DFT results

HSE06@PBE run on orthorhombic lead tin sulfide PbSnS2 (space group Amm2, No. 38) finished: calculated largest eigenvalue gap in the neighborhood of the Fermi level = 1.008 eV, calculated highest occupied to lowest unoccupied eigenvalue gap = 1.008 eV; vs expt.: PbSnS2 (Pnma): optical gap 1.05 eV
DFT (PBE) run on monoclinic Ge3Si3N8 (space group C2, No. 5), Al-on-Si substitution (site 2 of 2), 1 in 6 finished: calculated largest eigenvalue gap in the neighborhood of the Fermi level = 2.489 eV, calculated highest occupied to lowest unoccupied eigenvalue gap = 0.000 eV
HSE06@PBE run on GaAlSb2 (space group Pm) finished: calculated largest eigenvalue gap in the neighborhood of the Fermi level = 1.023 eV, calculated highest occupied to lowest unoccupied eigenvalue gap = 1.023 eV
DFT (PBEsol) run on wurtzite SnC finished: calculated largest eigenvalue gap in the neighborhood of the Fermi level = 0.977 eV, calculated highest occupied to lowest unoccupied eigenvalue gap = 0.977 eV
RPBE run on rhombohedral SbNiO3 (space group R3, No. 146), neutral Sb vacancy (site 1 of 2), 40-atom cell finished: calculated largest eigenvalue gap in the neighborhood of the Fermi level = 0.795 eV, calculated highest occupied to lowest unoccupied eigenvalue gap = 0.000 eV
r2SCAN meta-GGA run on triclinic Ge11Si3 (space group P1, No. 1), In-on-Ge substitution (site 6 of 11), 1 in 22 finished: calculated largest eigenvalue gap in the neighborhood of the Fermi level = 0.209 eV, calculated highest occupied to lowest unoccupied eigenvalue gap = 0.000 eV
DFT (PBEsol) run on K3TaNb2O9 (space group Amm2) finished: calculated largest eigenvalue gap in the neighborhood of the Fermi level = 1.900 eV, calculated highest occupied to lowest unoccupied eigenvalue gap = 1.900 eV
HSE06 hybrid DFT run on beta-cristobalite SiO2 (space group I-42d, No. 122), Ga-on-Si substitution, under +1% of biaxial strain in the (001) plane, 1 in 8 finished: calculated largest eigenvalue gap in the neighborhood of the Fermi level = 6.480 eV, calculated highest occupied to lowest unoccupied eigenvalue gap = 0.000 eV, total spin magnetic moment of the cell = 1 μB, maximum site-projected spin moment = 0.173 μB; vs expt.: undoped SiO2 (phase not stated): band gap 9.0 eV (300 K)
LAK run on rock-salt CaSe finished: calculated largest eigenvalue gap in the neighborhood of the Fermi level = 2.795 eV, calculated highest occupied to lowest unoccupied eigenvalue gap = 2.795 eV; vs expt.: band gap 3.85 eV (NaCl structure, 2 K, indirect, X-Gamma)
HSE06 hybrid DFT run on monoclinic indium gallium aluminum arsenide InGa2Al2As5 (space group Cm, No. 8), neutral As vacancy (next to 1 Ga and 3 In), 30-atom cell finished: calculated largest eigenvalue gap in the neighborhood of the Fermi level = 0.556 eV, calculated highest occupied to lowest unoccupied eigenvalue gap = 0.000 eV, total spin magnetic moment of the cell = 1 μB, maximum site-projected spin moment = 0.129 μB
DFT (PBE) run on tetragonal GeSi9 (space group I-4, No. 82), As-on-Ge substitution, 1 in 4 finished: calculated largest eigenvalue gap in the neighborhood of the Fermi level = 0.591 eV, calculated highest occupied to lowest unoccupied eigenvalue gap = 0.000 eV
DFT (PBEsol) run on tetragonal hafnium zirconium oxide HfZrO4 (space group P-4m2, No. 115) finished: calculated largest eigenvalue gap in the neighborhood of the Fermi level = 4.261 eV, calculated highest occupied to lowest unoccupied eigenvalue gap = 4.261 eV
r2SCAN meta-GGA run on GeSi4 (space group Imma) finished: calculated largest eigenvalue gap in the neighborhood of the Fermi level = 0.687 eV, calculated highest occupied to lowest unoccupied eigenvalue gap = 0.687 eV; vs expt.: Si0.8Ge0.2 (alloy, amorphous): optical gap 1.62 eV (film, hydrogenated (a-Si1-xGex:H), glow discharge)
HSE06 hybrid DFT run on beta-Ge3N4, neutral Ge vacancy, 28-atom cell (remark: doubtful) finished: calculated largest eigenvalue gap in the neighborhood of the Fermi level = 1.380 eV
HSE06 hybrid DFT run on triclinic rubidium potassium selenide RbKSe3 (space group P1, No. 1) finished: calculated largest eigenvalue gap in the neighborhood of the Fermi level = 1.502 eV, calculated highest occupied to lowest unoccupied eigenvalue gap = 1.502 eV
HSE06 hybrid DFT run on wurtzite ZnS finished: calculated largest eigenvalue gap in the neighborhood of the Fermi level = 3.442 eV, calculated highest occupied to lowest unoccupied eigenvalue gap = 3.442 eV; vs expt.: band gap 3.91 eV (2H, 2 K, gap at Gamma)
TPSS run on tetragonal Na2BrF (space group P4/mmm, No. 123) finished: calculated largest eigenvalue gap in the neighborhood of the Fermi level = 4.937 eV, calculated highest occupied to lowest unoccupied eigenvalue gap = 4.937 eV
PBE+D3(BJ) run on cubic aluminum indium nitride Al3InN4 (space group Pm-3m, No. 221), neutral In vacancy, 32-atom cell finished: calculated largest eigenvalue gap in the neighborhood of the Fermi level = 2.494 eV, calculated highest occupied to lowest unoccupied eigenvalue gap = 0.000 eV
r2SCAN meta-GGA run on rhombohedral Cd5S4Se (space group R3m, No. 160), neutral S vacancy (site 1 of 4), 30-atom cell finished: calculated largest eigenvalue gap in the neighborhood of the Fermi level = 1.426 eV, calculated highest occupied to lowest unoccupied eigenvalue gap = 1.426 eV
PBE+D3(BJ) run on β-Si3N4, S-on-N substitution (site 1 of 2), 1 in 16 finished: calculated largest eigenvalue gap in the neighborhood of the Fermi level = 2.210 eV, calculated highest occupied to lowest unoccupied eigenvalue gap = 0.000 eV; vs expt.: undoped Si3N4 (amorphous): band gap 5.0 eV (approximate value)
HSE06@PBE run on rutile SnO2, under +3% of biaxial strain in the (001) plane finished: calculated largest eigenvalue gap in the neighborhood of the Fermi level = 2.212 eV, calculated highest occupied to lowest unoccupied eigenvalue gap = 2.212 eV; vs expt.: unstrained SnO2 (P42/mnm): band gap 3.6 eV (300 K, optical)
r2SCAN+rVV10 run on Bi3SbSeSTe4, neutral Sb antisite on the Bi site (next to 1 Se and 5 Te) in a sheet, 20-atom cell finished: calculated largest eigenvalue gap in the neighborhood of the Fermi level = 1.049 eV, calculated highest occupied to lowest unoccupied eigenvalue gap = 1.049 eV
HSE06 hybrid DFT run on rhombohedral Al2PAs (space group R3m, No. 160), Ge-on-P substitution, under +1.2% of biaxial strain in the (0001) plane ({111} on the underlying cubic axes), 1 in 7 finished: calculated largest eigenvalue gap in the neighborhood of the Fermi level = 1.314 eV, calculated highest occupied to lowest unoccupied eigenvalue gap = 0.359 eV, maximum site-projected spin moment = 0.221 μB
GFN1-xTB (tight binding) run on 2H-SiC (space group P6_3mc, No. 186), As-on-C substitution, under +1.5% of biaxial strain in the (0001) plane, 1 in 18 finished: calculated largest eigenvalue gap in the neighborhood of the Fermi level = 2.032 eV, calculated highest occupied to lowest unoccupied eigenvalue gap = 0.000 eV; vs expt.: undoped SiC (2H, P63mc): band gap 3.2 eV
HSE06 hybrid DFT run on monoclinic hafnium titanium vanadium oxide Hf2TiVO8 (space group Pm, No. 6), F-on-O substitution (site 3 of 8), 1 in 16 (remark: doubtful) finished: calculated largest eigenvalue gap in the neighborhood of the Fermi level = 1.550 eV
HSE06@PBE run on tetragonal LaOF, neutral La self-interstitial, 24-atom cell finished: calculated largest eigenvalue gap in the neighborhood of the Fermi level = 4.229 eV, calculated highest occupied to lowest unoccupied eigenvalue gap = 0.976 eV, total spin magnetic moment of the cell = 1 μB, maximum site-projected spin moment = 0.272 μB
DFT (PBEsol) run on tungsten molybdenum sulfide W2MoS6, freestanding sheet finished: calculated largest eigenvalue gap in the neighborhood of the Fermi level = 1.846 eV, calculated highest occupied to lowest unoccupied eigenvalue gap = 1.846 eV
HSE06@PBE run on rhombohedral gallium aluminum oxide GaAl3O6 (space group R3, No. 146), neutral O vacancy (site 1 of 2), 40-atom cell finished: calculated largest eigenvalue gap in the neighborhood of the Fermi level = 4.883 eV, calculated highest occupied to lowest unoccupied eigenvalue gap = 4.883 eV; vs expt.: GaAl3O6 (alloy, R-3c): band gap 7.88 eV (film, XPS energy-loss onset)
HSE06 hybrid DFT run on cubic strontium hydride SrH2 (space group Fm-3m, No. 225), neutral Sr vacancy, 24-atom cell finished: calculated largest eigenvalue gap in the neighborhood of the Fermi level = 1.884 eV, calculated highest occupied to lowest unoccupied eigenvalue gap = 0.000 eV
HSE06@PBE run on trigonal Zn4SSe2Te (space group P3m1, No. 156) finished: calculated largest eigenvalue gap in the neighborhood of the Fermi level = 1.105 eV, calculated highest occupied to lowest unoccupied eigenvalue gap = 1.105 eV
vdW-DF run on orthorhombic SnGeSe2 (space group Pmc2_1, No. 26) finished: calculated largest eigenvalue gap in the neighborhood of the Fermi level = 0.838 eV, calculated highest occupied to lowest unoccupied eigenvalue gap = 0.838 eV
DFT (PBEsol) run on rhombohedral indium gallium oxide InGaO3 (space group R-3, No. 148), Si-on-Ga substitution, 25% Si finished: calculated largest eigenvalue gap in the neighborhood of the Fermi level = 1.444 eV, calculated highest occupied to lowest unoccupied eigenvalue gap = 0.000 eV; vs expt.: undoped InGaO3 (β-Ga2O3 type, C2/m): band gap 3.3 eV (approximate)